Simulation summary

According to HSE06 (partly with r2SCAN force constants) + T-matrix and Boltzmann transport, a B interstitial defect (B$_{i}$) in diamond-cubic Ge (Fd$\bar{3}$m, #227) ([defect] = 1×10²⁰ cm⁻³, q = +1, ignoring scattering from mobile carriers) (remark: the same calculation in r2SCAN missed its lab check on dopants that give free carriers; from a small supercell, whose images affect the defect strongly) has a lattice thermal conductivity at 200 K of 69.1 W/(m K), a lattice thermal conductivity at 400 K of 35.1 W/(m K) and a lattice thermal conductivity at 600 K of 24.0 W/(m K).

According to PBEsol (partly with r2SCAN force constants) + T-matrix and Boltzmann transport, a Fe interstitial defect (Fe$_{i}$) in 4H-SiC (P6$_3$mc, #186) (4H structure, charge state -2, defect density 1e20 cm^-3, orientationally averaged, electron-phonon scattering not included) (remark: the same calculation in r2SCAN missed its lab check on dopants that give free carriers; the defect's scattering is probably a little low; from a small supercell, whose images affect the defect strongly) has a lattice thermal conductivity at 200 K of 306 W/(m K), a lattice thermal conductivity at 400 K of 136 W/(m K) and a lattice thermal conductivity at 600 K of 93.3 W/(m K).

According to PBEsol (partly with r2SCAN force constants) + T-matrix and Boltzmann transport, B at a substitutional site (BC) in diamond (C) ([defect] = 1×10²⁰ cm⁻³, q = -1, ignoring scattering from mobile carriers) (remark: the same calculation in r2SCAN missed its lab check on dopants that give free carriers) has a lattice thermal conductivity at 200 K of 4400 W/(m K), a lattice thermal conductivity at 400 K of 1400 W/(m K) and a lattice thermal conductivity at 600 K of 893 W/(m K).

According to r2SCAN + T-matrix and Boltzmann transport, a F interstitial defect (F$_{i}$) in zinc-blende InP ([defect] = 1×10²⁰ cm⁻³, q = -1, ignoring scattering from mobile carriers) (remark: this method missed its lab check on dopants that give free carriers; the defect's scattering is probably a little low) has a lattice thermal conductivity at 200 K of 49.6 W/(m K), a lattice thermal conductivity at 400 K of 27.0 W/(m K) and a lattice thermal conductivity at 600 K of 17.8 W/(m K).

According to PBEsol (partly with r2SCAN force constants) + T-matrix and Boltzmann transport, V_As in cubic InAs (F$\bar{4}$3m, #216) ([defect] = 1×10²⁰ cm⁻³, q = +1, ignoring scattering from mobile carriers) (remark: the same calculation in r2SCAN missed its lab check on dopants that give free carriers; the defect's scattering is probably a little low; the host's gap nearly or wholly closes in this functional; a lower structure may have been missed; this charge state may not be the stable one) has a lattice thermal conductivity at 200 K of 9.19 W/(m K), a lattice thermal conductivity at 400 K of 5.58 W/(m K) and a lattice thermal conductivity at 600 K of 4.04 W/(m K).

At the r2SCAN + Boltzmann transport (3- and 4-phonon and isotope scattering) level, argutite (GeO$_2$) (averaged over crystallographic directions) (remark: not checked against measurements) shows a lattice thermal conductivity at 200 K of 96.0 W/(m K), a lattice thermal conductivity at 300 K of 53.5 W/(m K), a lattice thermal conductivity at 400 K of 37.0 W/(m K) and a lattice thermal conductivity at 600 K of 22.9 W/(m K). When GeO2 (P42/mnm) is measured, the thermal conductivity is 52.9 W/(m K) (film, 1100 nm, along c, 300 K, time-domain thermoreflectance).

According to r2SCAN + T-matrix and Boltzmann transport, Al-site Ta (TaAl) in zinc-blende AlAs (neutral charge state, spin moment 2 μ$_B$, defect density 1×10²⁰ cm⁻³) (remark: this method missed its lab check; leaves out scattering by the defect's spin or reorientation) has a lattice thermal conductivity at 200 K of 40.6 W/(m K), a lattice thermal conductivity at 400 K of 25.2 W/(m K) and a lattice thermal conductivity at 600 K of 18.6 W/(m K).

At the PBEsol (partly with r2SCAN force constants) + T-matrix and Boltzmann transport level, In-site vanadium in ZnInGaO$_4$ (zinc indium gallium oxide) (R3m, #160) (ordered host, defect charge +2, defect density 1E20/cm³, carrier scattering of phonons omitted, direction-averaged) (remark: the same calculation in r2SCAN missed its lab check on dopants that give free carriers; the defect's scattering is probably a little low; the change in the bonds probably reaches beyond the atoms calculated; the real, disordered material conducts heat much less well) shows a lattice thermal conductivity at 200 K of 26.7 W/(m K), a lattice thermal conductivity at 400 K of 12.8 W/(m K) and a lattice thermal conductivity at 600 K of 8.52 W/(m K).

According to HSE06 (partly with r2SCAN force constants) + T-matrix and Boltzmann transport, V_O in monoclinic HfO$_2$ (P2$_1$/c, #14) (fourfold-coordinated O site, +2 charge state, free-carrier scattering neglected, defect concentration 1×10²⁰ cm⁻³, directionally averaged) (remark: the same calculation in r2SCAN missed its lab check on dopants that give free carriers; the defect's scattering is probably a little low; the host's anharmonic force constants fit less well than usual; a lower structure may have been missed; this charge state may not be the stable one) has a lattice thermal conductivity at 200 K of 14.5 W/(m K), a lattice thermal conductivity at 400 K of 7.88 W/(m K) and a lattice thermal conductivity at 600 K of 5.62 W/(m K).

At the PBEsol (partly with r2SCAN force constants) + T-matrix and Boltzmann transport level, Mg-site La (LaMg) in MgO (magnesium oxide) (Fm$\bar{3}$m, #225) ([defect] = 1×10²⁰ cm⁻³, q = +1, ignoring scattering from mobile carriers) (remark: the same calculation in r2SCAN missed its lab check on dopants that give free carriers; the defect's scattering is probably a little low) shows a lattice thermal conductivity at 200 K of 46.7 W/(m K), a lattice thermal conductivity at 400 K of 27.3 W/(m K) and a lattice thermal conductivity at 600 K of 18.8 W/(m K).

According to PBEsol (partly with r2SCAN force constants) + T-matrix and Boltzmann transport, a Mg interstitial defect (Mg$_{i}$) in wurtzite GaN (direction-averaged, q = +2, n$_{def}$ = 1e20 cm⁻³, carrier-phonon scattering not included) (remark: the same calculation in r2SCAN missed its lab check on dopants that give free carriers; the defect's scattering is probably a little low) has a lattice thermal conductivity at 200 K of 184 W/(m K), a lattice thermal conductivity at 400 K of 86.2 W/(m K) and a lattice thermal conductivity at 600 K of 59.0 W/(m K).

At the PBEsol (partly with r2SCAN force constants) + T-matrix and Boltzmann transport level, N-site B (BN) in beta-Si$_3$N$_4$ (B relaxed away from the 2c N site (site on the triad axis), neutral charge state, 1E20 defects/cc, mean over directions) (remark: the same calculation in r2SCAN missed its lab check; this method makes the pure crystal's conductivity far too high) shows a lattice thermal conductivity at 200 K of 166 W/(m K), a lattice thermal conductivity at 400 K of 79.8 W/(m K) and a lattice thermal conductivity at 600 K of 52.9 W/(m K).